First-principles data

Q: What does PBEsol give for tetragonal AlPd2ScSr in I-4m2 (remark: without LO-TO splitting)?
A: The highest Γ-point phonon frequency is 286 cm⁻¹.

Task: estimate the SevenNet-l3i5 (machine-learned potential) result for Rb2PdF6 in P-3m1 (remark: without LO-TO splitting).
Answer: highest Γ-point phonon frequency 557 cm⁻¹

Task: estimate the PBEsol result for tetragonal Cd2Ca7SrBa2 in I4mm (remark: without LO-TO splitting).
Answer: highest Γ-point phonon frequency 168 cm⁻¹

Task: estimate the PET-OMat-S (machine-learned potential) result for tetragonal calcium wolframate in I4_1/a (external pressure of 6 GPa) (remark: without LO-TO splitting).
Answer: highest Γ-point phonon frequency 870 cm⁻¹
In the lab, CaWO4 (I41/a) at ambient pressure shows a highest zone-centre phonon of 910 cm⁻¹ (spontaneous Raman).

Task: estimate the rVV10 result for 3R-MoS2 in R3m (-1% uniaxial strain along [1-100]) (remark: without LO-TO splitting).
Answer: highest Γ-point phonon frequency 442 cm⁻¹
Experiment gives unstrained MoS2 (P63/mmc) a highest zone-centre phonon of 470 cm⁻¹ (300 K, infrared reflectivity).

Task: estimate the PBEsol result for monoclinic SrH2PbO2BrCl in Cm (+3% strain along the [100] axis, no transverse cell relaxation) (remark: without LO-TO splitting).
Answer: highest Γ-point phonon frequency 3613 cm⁻¹

Q: What does PBEsol give for rhombohedral WRb3O3F3 in R3 (remark: without LO-TO splitting)?
A: The highest Γ-point phonon frequency is 899 cm⁻¹.

Task: estimate the PBEsol result for trigonal TiTaSiC3 in P3m1 (remark: without LO-TO splitting).
Answer: highest Γ-point phonon frequency 754 cm⁻¹

Task: estimate the PBEsol result for hexagonal NiTaGe in P-62m (remark: without LO-TO splitting).
Answer: highest Γ-point phonon frequency 287 cm⁻¹

Q: What does PBEsol give for rhombohedral Al2In2PSb3 in R3m ((0001) biaxial strain, ε∥ = -3%, ε⊥ = 0) (remark: without LO-TO splitting)?
A: The highest Γ-point phonon frequency is 423 cm⁻¹.

Task: estimate the PBEsol result for rhombohedral RhRbO2 in R-3m (remark: without LO-TO splitting).
Answer: highest Γ-point phonon frequency 498 cm⁻¹

Q: What does SevenNet-0 (machine-learned potential) give for monoclinic Al2Si2O7 in C2/m (remark: without LO-TO splitting)?
A: The highest Γ-point phonon frequency is 1238 cm⁻¹.

Task: estimate the MACE-MPA-0 (machine-learned potential) result for orthorhombic CsHO in Cmc2_1 (biaxially strained by +1.5% in the (001) plane) (remark: without LO-TO splitting).
Answer: highest Γ-point phonon frequency 3597 cm⁻¹

Task: estimate the r2SCAN result for rhombohedral VMgCl6 in R-3 (remark: without LO-TO splitting).
Answer: highest Γ-point phonon frequency 335 cm⁻¹

Q: What does PET-MAD-S 1.6 (machine-learned potential) give for cubic Ir4YMg in F-43m (remark: without LO-TO splitting)?
A: The highest Γ-point phonon frequency is 247 cm⁻¹.

Task: estimate the PBEsol result for α-gallium sesquioxide (biaxially strained by +1% in the (10-10) plane) (remark: without LO-TO splitting).
Answer: highest Γ-point phonon frequency 659 cm⁻¹
In experiments on Ga2O3 (corundum, R-3c), the highest zone-centre phonon is 686.7 cm⁻¹ (film, Raman scattering).

Task: estimate the r2SCAN result for In6As5Sb in P-4m2 (remark: without LO-TO splitting).
Answer: highest Γ-point phonon frequency 223 cm⁻¹

Q: What does PBEsol give for wurtzite boron monophosphide (remark: without LO-TO splitting)?
A: The highest Γ-point phonon frequency is 807 cm⁻¹.
Experimentally, BP (zinc blende, F-43m) has a highest zone-centre phonon of 794 cm⁻¹ (300 K, Raman scattering).

Q: What does r2SCAN give for CaGaAlSe2S2 in P21 (+0.8% biaxial strain in the (010) plane) (remark: without LO-TO splitting)?
A: The highest Γ-point phonon frequency is 444 cm⁻¹.

Q: What does HSE06 give for FrRbTiCl6 in F-43m (on the lattice of FrCsTiCl6) (remark: without LO-TO splitting)?
A: The highest Γ-point phonon frequency is 326 cm⁻¹.

Q: What does HSE06 give for Sr2PtH4 in I4/mmm (-1% biaxial strain in the (001) plane) (remark: without LO-TO splitting)?
A: The highest Γ-point phonon frequency is 2052 cm⁻¹.

Q: What does EAM (force field) give for tetragonal CuW2Ta2 in I4/mmm (remark: without LO-TO splitting)?
A: The highest Γ-point phonon frequency is 201 cm⁻¹.

Q: What does PBEsol give for AlB2As3 in I-4m2 (at 2.5 GPa) (remark: without LO-TO splitting)?
A: The highest Γ-point phonon frequency is 663 cm⁻¹.

Q: What does PBEsol give for rhombohedral Pb3ZnS3Se in R3m (lattice fixed to that of SnPb3S3Se) (remark: doubtful: a control may not isolate what it is meant to, or may not be quite as described; without LO-TO splitting)?
A: The highest Γ-point phonon frequency is 221 cm⁻¹.

Q: What does EAM (force field) give for tetragonal Fe2Pt5Ni in I4/mmm (biaxially strained by -2.4% in the (001) plane) (remark: without LO-TO splitting)?
A: The highest Γ-point phonon frequency is 222 cm⁻¹.

Q: What does r2SCAN give for monoclinic AuGeTe4 in C2/m (biaxially strained by -1.2% in the (010) plane) (remark: without LO-TO splitting)?
A: The highest Γ-point phonon frequency is 156 cm⁻¹.

Task: estimate the SevenNet-0 (machine-learned potential) result for cubic InRhNiHf in F-43m (lattice fixed to that of HfRuRhIn) (remark: without LO-TO splitting).
Answer: highest Γ-point phonon frequency 143 cm⁻¹

Q: What does MACE-MPA-0 (machine-learned potential) give for cubic Ni4PtZr in F-43m (external pressure of 7.5 GPa) (remark: without LO-TO splitting)?
A: The highest Γ-point phonon frequency is 347 cm⁻¹.

Task: estimate the PBEsol result for hexagonal CoRhTa in P6_3/mmc (biaxially strained by -1.5% in the (0001) plane) (remark: without LO-TO splitting).
Answer: highest Γ-point phonon frequency 256 cm⁻¹

Task: estimate the r²SCAN+rVV10 result for HgF in I4/mmm (remark: without LO-TO splitting).
Answer: highest Γ-point phonon frequency 341 cm⁻¹

Task: estimate the PBEsol result for monoclinic Nb4AsP3 in C2 (biaxially strained by -1.5% in the (001) plane) (remark: without LO-TO splitting).
Answer: highest Γ-point phonon frequency 425 cm⁻¹

Q: What does MACE-MPA-0 (machine-learned potential) give for tetragonal SnCu2GeTe4 in I-42m (remark: without LO-TO splitting)?
A: The highest Γ-point phonon frequency is 172 cm⁻¹.